## rhombohedral LiIr2CuO6 (R3, rhombohedral), in the LiIr2AgO6 lattice
mBEEF results
density of states within about 0.2 eV of the Fermi level: 0.632 states/eV per atom

## orthorhombic W3Mo4 (Fmm2, orthorhombic), ε = +1.6% along [001], all other strain components zero
DFT-r2SCAN results
density of states within about 0.2 eV of the Fermi level: 0.525 states/eV per atom
energy relative to the unstrained cell: 5.479 meV/atom
uniaxial stress, positive in tension: 7.095 GPa

## rhombohedral Cr2Se3 (R-3, rhombohedral), ε_biax = -3% in the (0001) plane
DFT-PBEsol results
density of states within about 0.2 eV of the Fermi level: 0.280 states/eV per atom
spin polarisation near the Fermi level: 53.37 %
largest spin moment on one atom: 2.831 μB
energy relative to the unstrained cell: 14.48 meV/atom
mean in-plane stress, positive in tension: -3.735 GPa
observed: unstrained Cr2Se3 (R-3): ordered moment 2.6 μB (for Cr, 6.5 K, quoted from the magnetic structure study of Adachi et al.)

## YGe (F-43m)
DFT-HSE06 results
density of states within about 0.2 eV of the Fermi level: 1.688 states/eV per atom
mean Fermi velocity: 2.000 10⁵ m/s

## rhombohedral SrMg2Au2Sn2 (R-3m, rhombohedral)
rMS-RPBEl results
density of states within about 0.2 eV of the Fermi level: 0.237 states/eV per atom

## rhombohedral Y4PdAu2Zn (R-3m, rhombohedral), in the Y4PdCu2Zn lattice
BEEF-vdW results
density of states within about 0.2 eV of the Fermi level: 0.629 states/eV per atom

## NbW2Pt2Al4 (C222), at 8 GPa
DFT-PBEsol results
remark: doubtful: the average over energy may be far from the value at the Fermi level itself, and can even change the other way
density of states within about 0.2 eV of the Fermi level: 0.693 states/eV per atom

## cubic Ba2IrO6 (Fm-3m, cubic), (110)-plane biaxial strain: +4.5%, cell clamped out of plane
optB86b-vdW results
density of states within about 0.2 eV of the Fermi level: 0.708 states/eV per atom

## tetragonal La2PdZnSb2O2 (P-4m2, tetragonal), in the La2PdZnAs2O2 lattice
DFT-r2SCAN results
density of states within about 0.2 eV of the Fermi level: 0.396 states/eV per atom

## orthorhombic TaW5Ti (Fmm2, orthorhombic)
DFT-PBEsol results
density of states within about 0.2 eV of the Fermi level: 0.636 states/eV per atom
shear modulus (Hill average): 114.2 GPa
Young's modulus (Hill average): 299.9 GPa
Poisson's ratio (Hill average): 0.314
longitudinal speed of sound in a polycrystal: 4.955 km/s
transverse speed of sound in a polycrystal: 2.583 km/s

## orthorhombic CdZn2STe2 (C222, orthorhombic), ε_biax = -2% in the (001) plane
MS-B86bl results
density of states within about 0.2 eV of the Fermi level: 0.008 states/eV per atom

## monoclinic InGa2AlP2N2 (P2, monoclinic)
DFT-r2SCAN results
density of states within about 0.2 eV of the Fermi level: 0.048 states/eV per atom